Simulation summary

PtCu5Zn6 [Immm] / DFT-PBEsol / volume per atom: 12.6 Å3/atom
YNbAsO [P4/nmm], (100) facet, 7.9 Å film / DFT-PBEsol / specific surface energy: 1.66 J/m2
Au5In6Sb4 [P1], neutral Au vacancy (site 5 of 5), 30-atom cell, from the pure elements / DFT-r2SCAN / formation enthalpy: 0.96 eV
Pt4SSe5Te2 [P3m1], P replacing Se (site 1 of 5), 1 in 15 / rev-vdW-DF2 / near-Fermi-level density of states (DOS, window half-width ≈ 0.4 eV): 0.289 states/eV per atom
MgCu5 [P6/mmm], neutral Cu vacancy (12-fold site), 36-atom cell, Cu-rich / DFT-PBEsol / formation enthalpy: 1.05 eV
Ti4CrWGa4 [P4/m] / TPSS / near-Fermi-level density of states (DOS, window half-width ≈ 0.4 eV): 0.652 states/eV per atom / spin polarisation in the vicinity of the Fermi level: -17.67 % / maximum site-projected spin moment: 2.998 μB
Ta3Nb3Co4Cu2 [I4/mmm] / DFT-PBEsol / volume per atom: 13.9 Å3/atom
VW5Mo6 [Immm], Re replacing Mo (next to 2 V and 6 W), 1 in 12 / DFT-r2SCAN / near-Fermi-level density of states (DOS, window half-width ≈ 0.4 eV): 0.461 states/eV per atom
KZn4P3 [R-3m], (11-20) facet, 8.0 Å film / DFT-HSE06 / computed VBM–CBM gap: 1.84 eV
Y2CuAl3 [P63/mmc], (10-10) facet, 9.5 Å film / DFT-r2SCAN / avg. NN distance rNN: 2.831 Å / z_max − z_min of the slab's atomic positions: 8.120 Å / minimum nearest-neighbour distance: 2.649 Å
Zr3Sn [Pm-3m] / DFT-r2SCAN / computed VBM–CBM gap: 0.00 eV [experimental value: Zr3Sn (A15, Pm-3n): band gap = 0 eV (a metal, no gap)]
TlSbP2S6 [P21], Br replacing S (site 4 of 6), 1 in 24 / DFT-HSE06 (remark: doubtful: it includes the strain energy of another functional's geometry) / substitutional energy: 1.19 eV
Ir5Rh4 [Immm], (001) facet, 11.4 Å film / DFT-HSE06 / near-Fermi-level density of states (DOS, window half-width ≈ 0.2 eV): 0.891 states/eV per atom
Hg3Zn2Te5 [Imm2], (010) surface, 11.2 Å film / HSE12s / computed lowest direct bandgap: 1.595 eV
AgAlSe2 [R-3m], (11-20) surface, 5.6 Å film / DFT-HSE06 / computed lowest direct bandgap: 2.287 eV [experimental value: bulk AgAlSe2 (I-42d): band gap = 2.55 eV]
Mg2Sn2GeO8 [C2/m], (100) facet, 10.0 Å film / r²SCAN+rVV10 / ionisation energy: 6.63 eV
MgCdSSe [P3m1], neutral H interstitial, 48-atom cell, from the pure elements / DFT-PBEsol / formation enthalpy: 1.80 eV
Ti5CN4 [I4/mmm], (110) surface, 8.4 Å film / r²SCAN+rVV10 / near-Fermi-level density of states (DOS, window half-width ≈ 0.2 eV): 0.387 states/eV per atom
Mg3AgCu2 [P4/mmm] / DFT-r2SCAN / a-axis lattice constant: 3.138 Å / lattice parameter c: 9.834 Å
Y6RuI10 [P-1], neutral antisite Ru on the I sublattice (site 2 of 5), 34-atom cell / r²SCAN+D3(BJ) / total spin moment per cell: 1 μB / maximum site-projected spin moment: 0.159 μB
K4Y2Sb2Se7I [Cm], close pair / r²SCAN+D3(BJ)+SOC (remark: doubtful: it includes the strain energy of another functional's geometry) / pair binding energy (negative = bound): -0.366 eV
BaSn5Te6 [C2/m], (010) facet, 13.6 Å film / DFT-PBEsol / specific surface energy: 0.36 J/m2
In5S8 [I-4m2], neutral S vacancy (3-fold site), 26-atom cell, S-rich / PET-OMAD-S (machine-learned potential) / formation enthalpy: -0.90 eV
Ca2Cu2AsSb [P-6m2], neutral As vacancy, 24-atom cell / DFT-r2SCAN / mean radial displacement of the defect's first coordination shell (positive outward): 0.103 Å / maximum displacement of a host atom from its unrelaxed position: 0.103 Å
Ni4Zn3Ge [I4/mmm], (100) facet, 5.7 Å film / DFT-PBEsol / specific surface energy: 1.63 J/m2
ScZr2Zn6, (10-10) film, about 13 Å thick ({11-20} on the underlying hexagonal axes) / BEEF-vdW / work function: 4.53 eV
Mn3Cr5Co [Imm2] / MACE-MPA-0 (machine-learned potential) / ΘD (elastic): 499.9 K
Ca2LaSe3 [P-3m1], Br replacing Se (next to 3 Ca and 3 La), 1 in 12 / DFT-r2SCAN / substitutional energy: 1.20 eV
PtNi2Sn4 [R-3m], neutral Sn vacancy (10-fold site), 28-atom cell, from the pure elements / DFT-r2SCAN / formation enthalpy: 1.38 eV
YGeS [P4/nmm] / DFT-PBEsol / wavenumber of the lowest-lying optical phonon at the Brillouin zone centre (negative if imaginary): 80.45 1/cm
Y5Cu4Ga [P4/mmm] / DFT-PBEsol / single-crystal elastic constant C33: 117.5 GPa / single-crystal elastic constant C44: 41.62 GPa / Poisson's ratio (Voigt–Reuss–Hill average): 0.288 / longitudinal acoustic velocity (polycrystalline average): 4.516 km/s / aggregate shear-wave velocity VS: 2.463 km/s / ΘD (elastic): 299.1 K
CuBC4N4 [P-43m], F replacing C, 1 in 16 / DFT-r2SCAN (remark: doubtful: this method may have relaxed the cell to another structure than the given one) / substitutional energy: 1.99 eV